r²SCAN gives In3Ga5P2As6 (R3m, rhombohedral) (-0.8% equibiaxial strain in (0001)) a cell volume per atom of 24 Å³/atom.
LC-ωPBE gives CuAu-ordered CuInS2 (P-4m2) (-1.5% biaxial strain in the (110) plane) a cell volume per atom of 20 Å³/atom. Experimentally, unstrained CuInS2 (I-42d) has a volume of 21.20 Å³/atom (diffraction).
r2SCAN-L predicts that B20 PtAl (P213) (+1.2% uniaxial strain along [111]) has a cell volume per atom of 15 Å³/atom.
HISS predicts that CdZn2Se3 (P3m1) has a cell volume per atom of 25 Å³/atom.